Computed values

Formula	Space group	System	Method	Remark	Result	measured
ordered Mg₀.₇₅Zn₀.₂₅O	P4/mmm, No. 123	copper substituting for zinc (CuZn), substituted fraction x = 1/4	PBEsol0	-	calculated HOMO-LUMO gap 3.512 eV; net μ_spin per cell 1 μB; largest local spin magnetic moment μ_spin 0.721 μB	-
Co2Br5Cl	Amm2	-	PET-OMat-S (machine-learned potential)	doubtful: it includes the strain energy of another functional's geometry	formation energy per atom -0.55 eV per atom	-
ClNa₃O	Pm3̄m, No. 221	-	r2SCAN meta-GGA	-	cell parameter a 4.458 Å	a = 4.5 Å
demicheleite-(I) (bismuth sulfoiodide)	Pnma, No. 62	(010) surface, thickness t = 4.2 Å	HSE06@PBE	-	calculated VBM–CBM gap 3.02 eV	bulk BiSI (Pnma): optical gap = 1.64 eV (optical absorption)
W2SSe3	P-3m1	neutral W vacancy (next to 6 Se), 36-atom cell	DFT-LDA	doubtful	net μ_spin per cell 0.239 μB; largest local spin magnetic moment μ_spin 0.026 μB	-
AlBaO₆PbTa	F4̄3m, No. 216	-	r2SCAN meta-GGA	-	incompressibility 185 GPa	-
Ca₂F₆Sr(110) surface	Immm, No. 71	thickness t = 13.0 Å	HSE06@PBE	-	ionization potential (IP) 9.67 eV	-
C49 titanium disilicide(001) surface	Cmcm, No. 63	thickness t = 3.6 Å	DFT (PBE)	-	electronic density of states near the Fermi level (within about 0.2 eV) 0.664 states/eV per atom	-
MoSeTe	Pmn2₁, No. 31	2D slab, 3-layer-thick film	r2SCAN meta-GGA	doubtful	vacuum work function 4.40 eV	-
In2PAs	I-42d	(110) surface, 6.3 Å film	MACE-MPA-0 (machine-learned potential)	-	specific surface energy 0.53 J m⁻²	-
C₅Ta₄W(100) surface	I4/m, No. 87	thickness t = 10.6 Å	PET-OMAD-S (machine-learned potential)	-	specific surface energy 2.18 J m⁻²	-
Al₆CuIrMo(100) surface	I4mm, No. 107	thickness t = 4.0 Å	DFT-LDA	-	electronic density of states near the Fermi level (within about 0.2 eV) 0.601 states/eV per atom	-
BaHg₃Sr₂	P3̄m1, No. 164	-	PBEsol+D3(BJ)	-	formation energy per atom -0.60 eV per atom	-
HfMoN2	P-6m2	(11-20) surface, 3.6 Å film	AM05	-	vacuum work function 2.79 eV	-
HfTe₂ (hafnium ditelluride)	P3̄m1, No. 164	neutral antisite tellurium on the hafnium sublattice (TeHf), in the hafnium-rich limit, using a cell of 27 atoms	MACE-MPA-0 (machine-learned potential)	doubtful: it includes the strain energy of another functional's geometry	formation enthalpy 4.36 eV	-
Lu₈Te	P6̄2m, No. 189	-	DFT (PBE)	-	electronic density of states near the Fermi level (within about 0.4 eV) 1.044 states/eV per atom	-